Computed values

Compound; Symmetry; System; measured; Theory; Remark; Result
Cs2MnF6; P-3m1; +2% biaxial strain in the (0001) plane; -; PET-OMat-S (machine-learned potential); -; volume 20 Å³/atom
CaCdPH; R-3m; -; -; DFT-r2SCAN; -; bulk modulus 56 GPa
cubic Zn4RuY; F-43m; -; -; DFT-HSE06; without LO-TO splitting; top optical phonon 301 cm-1
Co3Al4; I4/mmm; -; -; DFT-r2SCAN; -; "density of states within about 0.2 eV of the Fermi level 0.268 states/eV per atom; spin polarisation near the Fermi level -5.72 %; shear modulus (Hill average) 95.41 GPa; Young's modulus (Hill average) 235.4 GPa; elastic constant C11 215.3 GPa; elastic constant C12 110.8 GPa"
LaAg2AlPb; I41/amd; -; -; DFT-PBEsol; doubtful; energy relative to the P4/mmm order -23.59 meV/atom
trigonal AlIn2SbAs2; P-3m1; -; -; DFT-PBEsol; -; volume 23 Å³/atom
monoclinic CuP2WSe6; C2; -; -; vdW-DF; doubtful: a missing or small moment may come from starting with too little spin, or none; calculated band gap 0.0 eV
tetragonal BiCu2Sr2Sb; P-4m2; on the lattice of Ca2Cu2BiSb; -; DFT-PBEsol; -; bulk modulus 82 GPa
tetragonal C4H8I4Sn; P-421c; at 1.5 GPa; C4H8I4Sn (P-421c) at ambient pressure: volume 19.25 Å³/atom (298 K, diffraction); DFT (LDA); -; volume 16 Å³/atom
TaW7; C2/m; +1.6% uniaxial strain along [100]; -; DFT-r2SCAN; -; "lattice constant a 5.598 Å; lattice constant b 8.962 Å; lattice constant c 5.254 Å; density 18.79 g/cm³; mean distance to the nearest neighbour 2.742 Å; shortest distance from W to its first shell of neighbours 2.738 Å"
cubic AgNb3; Pm-3n; -; -; DFT-HSE06; -; bulk modulus 176 GPa
monoclinic ZnCdMg4S6; P2/m; -; -; DFT-PBEsol; -; hole mass (harmonic mean over directions) 0.743 m_e